| Crystal | Symmetry | System | Method | Atomic volume [Å3/atom] | measured |
|---|---|---|---|---|---|
| LiZnP | #186 | - | PET-OMAD-S (machine-learned potential) | 14.7 | LiZnP (F-43m): volume 16.08 Å³/atom (diffraction) |
| B4P3N | Imm2 | +2% biaxial strain in the (010) plane | rVV10 | 15.5 | - |